Formation energy: theory against experiment

MgGa (I41/a). Calculations give -0.152 eV/atom with PBE, -0.166 eV/atom with r²SCAN and -0.167 eV/atom with PBEsol. Experiment gives -21.07 kJ/mol, or -0.1092 eV/atom (formation enthalpy, derived from measured fusion and liquid mixing enthalpies, fusion and mixing calorimetry) and -26 kJ/mol, or -0.13474 eV/atom (formation enthalpy, referred to solid Mg and solid Ga).

NH4ReO4 (I41/a). Calculations give -1.139 eV/atom with PBE. Experiment gives -945.6 kJ/mol, or -0.98 eV/atom (formation enthalpy, 298 K) and -975.5 kJ/mol, or -1.011 eV per atom (formation enthalpy).

NiHg4 (Im-3m). Calculations give -0.01 eV/atom with r²SCAN, -0.014 eV/atom with r2SCAN+rVV10 and 0.027 eV/atom with PET-OMat-S (machine-learned potential). In the lab it is -2.4 kcal/mol, or -0.0208 eV/atom (formation enthalpy).

Zr(SO4)2·4H2O (Fddd). Calculations give -1.593 eV/atom with r2SCAN+rVV10. Measurements give -825.6 kcal/mol for Zr(SO4)2(H2O)4, or -1.557 eV/atom (formation enthalpy, single crystal, 298.15 K).

CaZrO3 (Pnma). Calculations give -3.535 eV/atom with r²SCAN. Measurements give -1767 kJ/mol, or -3.662 eV/atom (formation enthalpy, 298 K, Kubaschewski's thermochemical tables), -1766.9 kJ/mol, or -3.6625 eV/atom (formation enthalpy, perovskite, 298.15 K) and -1776 kJ/mol, or -3.682 eV/atom (formation enthalpy, powder, 298.15 K, hydrofluoric acid solution calorimetry).

layered LiNiO2 (R-3m). Calculations give -1.357 eV/atom with PBEsol. Experiment gives -593.2 kJ/mol, or -1.537 eV/atom (formation enthalpy, powder, 298 K, high-temperature oxide melt drop solution calorimetry).

demicheleite-(I) (BiSI). Calculations give -0.484 eV/atom with r2SCANh, -0.491 eV/atom with r²SCAN, -0.533 eV/atom with PBEsol, -0.429 eV/atom with HSE06 and -0.611 eV/atom with LDA. Experiment gives -116.3 kJ/mol, or -0.4018 eV/atom (formation enthalpy, powder, 298 K, decomposition pressure measurements) and -121.7 kJ/mol, or -0.4204 eV/atom (formation enthalpy, powder, 298 K, EMF of concentration cells).

Th3P4-type U3Sb4. Calculations give -0.636 eV/atom with r²SCAN and -0.59 eV/atom with r2SCAN+rVV10. Measurements give -451.9 kJ/mol, or -0.6691 eV/atom (formation enthalpy, 298.15 K, direct reaction calorimetry) and -450 kJ/mol, or -0.67 eV/atom (formation enthalpy, 298.15 K, direct reaction calorimetry).